Computed values

L12 PtNi3 [Pm-3m] (at 6 GPa) was studied in DFT-PBE, where its mean atomic volume equals 11.9 Å3/atom.

Li2PtGa [F-43m] was studied in WC, where its theoretical electronic band gap equals 0.00 eV.

Ru2Co3Cu5 [P-6m2] was studied in PET-OMat-S (machine-learned potential), where its lowest q = 0 optical phonon frequency ν_opt (minus sign if imaginary) equals 39.11 cm-1.

Ta2Nb2ZrWN6 [P-6] was studied in DFT-PBE, where its average DOS within approximately ±0.4 eV of the Fermi level equals 0.134 states/eV per atom.

FeMn3O7 [R-3] was studied in DFT (r2SCAN), where its maximum local spin moment equals 3.880 Bohr magnetons.

Sc2ZrHfO7 [Cmc21] (in the unit cell of Sc2ZrGeO7) was studied in DFT-PBE, where its theoretical smallest direct gap equals 3.038 eV.

Within DFT (r2SCAN), BeZn3Se4 [R3m] (in the unit cell of BeZn3S4) is found to have a mh* (harmonic average over directions) of 0.335 mₑ.

Within DFT-PBEsol, K2NiF4-type distrontium ruthenate (biaxially strained by -0.75% in the (001) plane) is found to have a mean atomic volume of 13.2 Å3/atom. As measured, unstrained Sr2RuO4 (I4/mmm) has a volume of 13.55 Å³/atom (100 K, diffraction).

Pb2Ga2Te5 [P-3m1] (biaxially strained by -3% in the (11-20) plane) was studied in DFT (LDA), where its average DOS within approximately ±0.2 eV of the Fermi level equals 0.395 states/eV per atom.

Within optB88-vdW, Hf3Si3N8 [P-6] is found to have a mh* (harmonic average over directions) of 3.212 mₑ.

Sn3ZnO4 [Pmm2] was studied in r2SCAN+rVV10, where its theoretical smallest direct gap equals 1.901 eV.

AlScO3 [P3m1] (at a pressure of 4.5 GPa) was studied in DFT-PBEsol, where its mean atomic volume equals 10.4 Å3/atom. As measured, AlScO3 (Pnma) at ambient pressure has a volume of 9.30 Å³/atom (283 K, diffraction).

Within SevenNet-0 (machine-learned potential), CuMnTe2 [R-3m] is found to have an elastic constant C44 of 29.12 GPa, a Voigt-Reuss-Hill Poisson ratio ν_VRH of 0.326, a polycrystalline longitudinal sound velocity of 3.657 km/s, a S-wave velocity of the polycrystalline material of 1.858 km/s and an elastic Debye temperature θD of 221.9 K.

Hf5AlSiC3 [R3m] (biaxially strained by +2% in the (0001) plane) was studied in SevenNet-0 (machine-learned potential), where its mean atomic volume equals 15.9 Å3/atom.

Within DFT-PBEsol, Ga2InAlSb4 [P3m1] is found to have a ΔEf of -0.08 eV/atom.

Within DFT (LDA), 2H-tungsten diselenide is found to have a mean atomic volume of 19.5 Å3/atom. Experiment gives WSe2 (P63/mmc) a volume of 20.15 Å³/atom (diffraction).

Within DFT (LDA), Ir2Au2Ga3Al3 [Pm] (-1.6% uniaxial strain along [001]) is found to have an average DOS within approximately ±0.2 eV of the Fermi level of 0.211 states/eV per atom, a total energy per atom referenced to zero strain of 2.268 meV atom⁻¹ and a uniaxial normal stress (compression negative) of -2.826 GPa.

VSnS4 [Cmmm] (at a pressure of 2 GPa) was studied in DFT-PBE, where its average DOS within approximately ±0.2 eV of the Fermi level equals 0.340 states/eV per atom, its spin polarization near EF equals 67.77 % and its maximum local spin moment equals 1.060 Bohr magnetons.

Within DFT (r2SCAN), BiVS4 [P-6m2] is found to have a magnetization M of 0.16 Bohr magnetons per atom.

CoNiSi4 [P4/mmm] (-1% [001] uniaxial strain) was studied in PET-OMat-S (machine-learned potential), where its mean atomic volume equals 12.9 Å3/atom.

Within RPBE, KScHf2O6 [Amm2] is found to have a mean atomic volume of 14.4 Å3/atom.

Ta3VS10 [Amm2] was studied in PET-MAD-S 1.6 (machine-learned potential), where its mean atomic volume equals 27.7 Å3/atom.

PtNiSi2 [Pmc21] (biaxially strained by -1.5% in the (001) plane) was studied in PET-OMat-S (machine-learned potential), where its total energy per atom referenced to zero strain equals 4.588 meV atom⁻¹ and its avg. in-plane stress (+ = tension) equals -3.646 GPa.

Within DFT-PBEsol, TiAgGe [I4/mmm] is found to have an average DOS within approximately ±0.2 eV of the Fermi level of 0.391 states/eV per atom.

Within CHGNet 0.3.0 (machine-learned potential), MnRuO3 [R3c] (biaxially strained by +2% in the (0001) plane) is found to have a total energy per atom referenced to zero strain of 2.609 meV atom⁻¹ and an avg. in-plane stress (+ = tension) of 2.140 GPa.

Pb4MnS2Te3 [C2/m] (+3% biaxial strain in the (001) plane) was studied in DFT-PBE, where its maximum local spin moment equals 4.687 Bohr magnetons.

cubic perovskite CaHfO3 [Pm-3m] was studied in rev-vdW-DF2 (remark: doubtful), where its mh* (harmonic average over directions) equals 1.240 mₑ.

iron palladium [R-3m] was studied in SevenNet-0 (machine-learned potential), where its elastic constant C44 equals 45.69 GPa, its Voigt-Reuss-Hill Poisson ratio ν_VRH equals 0.303, its polycrystalline longitudinal sound velocity equals 4.236 km/s, its S-wave velocity of the polycrystalline material equals 2.253 km/s and its elastic Debye temperature θD equals 312.4 K.

Within DFT-PBE, Hf8O13 [R-3] is found to have a B0 of 155 GPa.

W3ReO12 [Pmm2] was studied in SevenNet-l3i5 (machine-learned potential), where its mean atomic volume equals 14.2 Å3/atom.

barium titanate [Amm2] (biaxially strained by +1.2% in the (100) plane) was studied in DFT-PBE, where its lowest q = 0 optical phonon frequency ν_opt (minus sign if imaginary) equals 127.1 cm-1.

Within PET-OMAD-S+D3(BJ) (machine-learned potential), ordered Sc0.75In0.25N [R-3m] (biaxially strained by -3% in the (0001) plane) is found to have a mean atomic volume of 10.7 Å3/atom.